First-principles data

crystal; space group; functional; result; measured
delta-BiB3O6; -; r2SCAN meta-GGA; computed smallest direct gap 4.63 eV; -
alpha-VO(SO4); P4/n, no. 85; HSE06 hybrid DFT; computed smallest direct gap 3.85 eV; -
Si2BC2P; Cmc2_1, no. 36; r2SCAN meta-GGA; computed smallest direct gap 1.96 eV; -
PuV2O7; Pa-3, no. 205; HSE06 hybrid DFT; computed smallest direct gap 3.05 eV; -
B-Ta2O5; -; HSE06 hybrid DFT; computed smallest direct gap 4.94 eV; Ta2O5 (Amm2): band gap 4.0 eV (powder, diffuse reflectance)
ZnIn4Al2SiP8; P2, no. 3; HSE06 hybrid DFT; "computed smallest direct gap 1.97 eV; computed E_gap with SO coupling 1.96 eV"; -
CdIn32Sn8S31; P1, no. 1; HSEsol; "computed smallest direct gap 1.20 eV; computed E_gap with SO coupling 1.20 eV; ρ 5.03 g/cm3; energy relative to competing phases 20 meV per atom"; -
Li2CaZrF8; I-4, no. 82; HSE06 hybrid DFT; "computed smallest direct gap 8.65 eV; ρ 3.56 g/cm3; energy relative to competing phases -13 meV per atom"; -
Sr2Ca3V3O13; P1, no. 1; HSE06 hybrid DFT; "computed smallest direct gap 3.90 eV; computed E_gap with SO coupling 3.90 eV"; -
SrPb2In2O8; P21/m; HSE06 hybrid DFT; computed smallest direct gap 1.39 eV; -
Rb2Li2BaNiAs2S2; Pmma, no. 51; r2SCANh; "computed smallest direct gap 1.31 eV; computed E_gap with SO coupling 1.24 eV; ρ 4.05 g/cm3; energy relative to competing phases 52 meV per atom"; -
Na2ScInSe4; R-3m, no. 166; r2SCAN meta-GGA; computed smallest direct gap 2.00 eV; -
BaAu2O4; I4_1/a, no. 88; HSE06 hybrid DFT; computed smallest direct gap 3.12 eV; -
manganotapiolite (MnTa2O6); -; PBE0; "computed smallest direct gap 4.02 eV; ρ 8.02 g/cm3; energy relative to competing phases 7 meV per atom"; MnTa2O6 (manganotantalite, Pbcn): density 8.003 g/cm³ (given as specific gravity)
Ba2BeSiO2N2; C2, no. 5; HSE06 hybrid DFT; computed smallest direct gap 4.28 eV; -
NaBiSe2; Fd-3m, no. 227; HSE06 hybrid DFT; computed smallest direct gap 2.18 eV; -